Computed values

lanthanum yttrium oxide (10-10) (space group R32, #155) (3.5-Å-thick slab) was studied in r²SCAN+D3(BJ)-ATM, where its ionization potential equals 5.11 eV. The (10-11) surface of Al2S3 (space group R-3c) (5.0 Å film) was studied in GGA-PBEsol, where its ionization potential equals 6.16 eV. cryolite-type Na3ScCl6 (010) (14.4-Å-thick slab) was studied in RPBE, where its ionization potential equals 6.71 eV. Within PBE+D3(BJ), a sheet of 3R-MoS2 (space group R3m) (3 layers) (remark: doubtful) is found to have an ionization potential of 5.18 eV. In the lab, MoS2 (2H monolayer, P63/mmc) shows an ionisation energy of 6.02 eV (monolayer, UPS). SnGe4Si (010) (space group Imm2, #44) (H-terminated 6.2 Å slab) was studied in GGA-PBE, where its ionization potential equals 4.48 eV. Within PBE+D3, a sheet of tetragonal BiOI (space group P4/nmm) (3 layers) is found to have an ionization potential of 6.26 eV. Within HSE06, the (110) surface of ScAlN2 (space group P4/mmm) (6.4 Å film) is found to have an ionization potential of 4.21 eV. zinc oxide (110) (space group F-43m, #216) (4.8-Å-thick slab) was studied in HSE06@PBE, where its ionization potential equals 7.38 eV. In the lab, ZnO (P63mc) shows an ionisation energy of 7.82 eV (photoemission threshold). B4 magnesium selenide (11-20) (8.4-Å-thick slab) was studied in HSE06@PBE, where its ionization potential equals 6.90 eV. Within PBE+D3(BJ), a freestanding sheet of WSeTe (space group R3m, #160) (N = 3 layers) (remark: doubtful) is found to have an ionization potential of 5.24 eV. A sheet of CdI2 (under +1% of biaxial strain in its plane) was studied in HSE06, where its ionization potential equals 7.01 eV. Within HSE06@PBE, gold(III) sulfide (010) (space group Fdd2, #43) (10.8-Å-thick slab) (remark: doubtful: the step to a band edge, which was taken from another method's bands, may not hold here) is found to have an ionization potential of 5.77 eV.